First-principles data

With PBEsol, we obtain for BaAuAl2Ge(100) surface [I4mm, #107] (13.3 Å film) a density of states within about 0.2 eV of the Fermi energy of 0.446 states/eV per atom.

With r2SCAN+D3(BJ), we obtain for a substitutional Ta impurity at the Zr site (next to 6 S) in Zr3S3Se2Te [P3m1, #156] (1 in 12) a substitution energy of 2.55 eV.

Calculations on a neutral missing Ge atom (next to 6 Hf and 3 Ti) in HfTiGe [P31m, #157] (27-atom cell, from the pure elements) with SCAN+rVV10 (remark: doubtful: it includes the strain energy of another functional's geometry) yield a ΔEf of 4.53 eV.

With PBEsol+DMFT, we obtain for Ti2ZnAl2Ga [P2/m] a maximum long-time d-shell magnetic moment in the paramagnetic phase of 0.132 Bohr magnetons, a largest instantaneous d-shell magnetic moment of 1.653 Bohr magnetons and a quasiparticle mass renormalisation of 1.148.

With PBEsol, we obtain for Co5Ni7B4 [P1, #1] a net magnetic moment μ of 0.39 μB per atom.

With PBEsol, we obtain for Cr substituting for Al in Ti3Al [P63/mmc] (1 in 6) a substitution energy of 2.08 eV.

With PET-OMAD-S (machine-learned potential), we obtain for MoO3 [P4/nmm, #129] a second-order elastic constant C44 of 40.01 GPa, a VRH Poisson's ratio of 0.237, a polycrystalline longitudinal sound velocity of 6.766 km s⁻¹, a transverse acoustic velocity vT in polycrystalline form of 3.972 km s⁻¹ and a θD^el of 542.9 K. Experimentally, MoO3 (Pnma) has a Debye temperature of 340 K (calorimetric, specific heat).

Calculations on Mn3Si [Fm-3m] with PBEsol+DMFT yield a maximum long-time d-shell magnetic moment in the paramagnetic phase of 2.226 Bohr magnetons and a largest instantaneous d-shell magnetic moment of 2.699 Bohr magnetons.

With HISS, we obtain for a neutral In vacancy (next to 3 In and 6 Ni) in RhNi5In3Sn3 [Pmm2] (24-atom cell) a density of states within about 0.4 eV of the Fermi energy of 0.368 states/eV per atom.

With HSE06, we obtain for Pd substituting for Ir (13-fold site) in Ir3Si [I4/mcm] (1 in 24) a density of states within about 0.4 eV of the Fermi energy of 0.373 states/eV per atom.

Calculations on RuPt(10-11) surface [R-3m, #166] (9.3 Å film) with PBEsol yield an E_surf of 2.58 J m-2.

Calculations on a neutral Te self-interstitial in ordered PbSe0.5Te0.5 [Pmm2, #25] (32-atom cell, from the pure elements) with PBEsol yield a ΔEf of 1.57 eV.

With r2SCAN+D3(BJ), we obtain for a sheet of Th2S2SeH2 [R-3m] (3 layers) a z_max − z_min of the atomic positions of 27.73 Å and an average spacing between adjacent layers of 10.23 Å.

With r2SCAN+D3(BJ), we obtain for La2GeI2 [R-3m] an average volume per atom of 37.7 A^3/atom. When it is measured, the volume is 37.51 Å³/atom (diffraction).

With r2SCAN, we obtain for Ta5Pt(110) surface [C2/m, #12] (12.7 Å film) a density of states within about 0.2 eV of the Fermi energy of 0.705 states/eV per atom.

With r2SCAN, we obtain for the (10-10) surface of Y3Pd2Zn [P-3m1] (12.8 Å film) an E_surf of 1.17 J m-2.